When Na2PdH2 [I4/mmm, no. 139] is calculated with PET-MAD-S 1.6 (machine-learned potential), the formation energy from the elements is -0.3 eV/atom.
When fcc strontium is calculated with r2SCAN, the cell volume per atom is 57 Å^3/atom. In the lab, it shows a volume of 56.32 Å³/atom (diffraction).
We ran GFN1-xTB (tight binding) on CSi3 [R3m, no. 160] (remark: doubtful: it relaxed to a cell whose proportions differ from the given one's by over 8%) and found that its cell volume per atom is 16 Å^3/atom.
We ran PBEsol on MoWAl6 [P4/mmm, no. 123] and found that its ρ is 6.161 g cm⁻³, its average distance from each atom to its closest neighbor is 2.682 Å, its unit-cell edge length a is 3.793 Å, its lattice parameter c is 8.274 Å and its mean distance d_avg of the 12 nearest atoms from the Mo site is 2.767 Å.
We ran GW (G₀W₀@PBE) on zinc-blende aluminum phosphide [F-43m, no. 216] and found that its computed electronic band gap is 2.4 eV. In experiments on it, the band gap is 2.45 eV (300 K).
When Au2CuIn [P-6m2, no. 187] is calculated with PET-OMAD-S (machine-learned potential), the cell volume per atom is 17 Å^3/atom.
When Ga2AlP3 [I-4m2] is calculated with PET-OMAD-S (machine-learned potential), the C44 is 57.06 GPa, the Poisson's ratio (Voigt–Reuss–Hill average) is 0.268, the Vickers hardness (empirical model) is 6.628 GPa, the longitudinal sound velocity v_l (polycrystalline) is 6.245 km/s, the S-wave velocity of the polycrystalline material is 3.517 km/s and the Debye temperature Θ_D from the average sound velocity is 427.6 K.
When full-Heusler ZrNi2In is calculated with PET-OMAD-S (machine-learned potential), the bulk modulus B_0 is 144 GPa.
We ran HSE06 on layered hexagonal scandium nitride and found that its computed electronic band gap is 1.4 eV. Measurements on ScN (Fm-3m) find a band gap of 0.9 eV.
When Li3Sb (lithium antimonide) [Fm-3m, no. 225] (+1.6% biaxial strain in the (001) plane) is calculated with r2SCAN, the hole effective mass (harmonic mean over directions) is 0.297 m0, the E_strained − E_unstrained is 1.511 meV per atom and the mean in-plane stress σ_∥ (positive = tensile) is 0.771 GPa.
When Cr [Im-3m] is calculated with r2SCAN, the cell volume per atom is 11 Å^3/atom. In the lab, Cr (Im-3m) shows a volume of 11.99 Å³/atom (diffraction).
When Cd3S2Se [I-4m2, no. 119] is calculated with Stillinger-Weber (force field), the cell volume per atom is 26 Å^3/atom.
When body-centered cubic potassium is calculated with r2SCAN, the DOS within ~0.2 eV of E_F is 0.703 states/eV per atom, the mean magnitude of the group velocity on the Fermi surface is 8.986 10⁵ m/s, the intraband plasma frequency ω_p (isotropic average) is 4.251 eV and the product of resistivity and electron mean free path, averaged over directions is 22.83 10⁻¹⁶ Ω m². As measured, it has a plasma energy of 3.94 eV (from optical plasma edge, core polarisation neglected).
When fluorite-type PtGa2 [Fm-3m, no. 225] (+2.25% shear strain between [110] and [001]) is calculated with PBEsol, the bulk resistivity at room temperature is 11 μΩ·cm. In the lab, unstrained PtGa2 (Fm-3m) shows a resistivity of 19.05 μΩ cm (single crystal, 293 K, four-probe).
We ran PET-OMAD-S (machine-learned potential) on HfBe [Cmmm, no. 65] and found that its cell volume per atom is 15 Å^3/atom.
We ran GW (G₀W₀@PBEsol) on rock-salt barium oxide (at 3 GPa) and found that its computed lowest direct band-gap energy E_dir is 3.072 eV. In the lab, BaO (NaCl type, Fm-3m) at ambient pressure shows a smallest direct gap of 3.98 eV (single crystal, 2 K, direct gap at X point).